First-principles data

ZrHf2SiO8 (Pmmm) / AM05 / volume 11.5 Å^3/atom
CsRbBr2 (P4/mmm, tetragonal) / r2SCAN meta-GGA / volume 37.8 Å^3/atom
CdHgZn2Se2S2 (Pm) / DFT (PBEsol) / volume 23.6 Å^3/atom
Bi2SnGeO7 (Imma, orthorhombic) / SevenNet-l3i5+D3(BJ) (machine-learned potential) / volume 13.0 Å^3/atom
PtNiAl3 (P3m1, trigonal) / SevenNet-l3i5 (machine-learned potential) / volume 15.0 Å^3/atom
AlCu (P-6m2) / DFT (PBEsol) / volume 13.2 Å^3/atom [measured: AlCu (C2/m): volume = 14.03 Å³/atom (diffraction)]
B2Al2P3As (Amm2, orthorhombic) / r2SCAN meta-GGA / volume 16.4 Å^3/atom
AgIn (C2/m, monoclinic) / DFT (PBE) / volume 21.8 Å^3/atom
Cs2NO8I (I-4m2, tetragonal) / MACE-MPA-0 (machine-learned potential) / volume 22.7 Å^3/atom
In2GaTe2Se (P3m1) / PET-OMAD-S (machine-learned potential) / volume 26.1 Å^3/atom
SnSi5Ge10 (Imm2) / GFN1-xTB (tight binding) / volume 24.0 Å^3/atom
cinnabar-type CdTe (P3221) / DFT (PBE) / volume 32.3 Å^3/atom [measured: CdTe (F-43m): volume = 34.01 Å³/atom (diffraction)]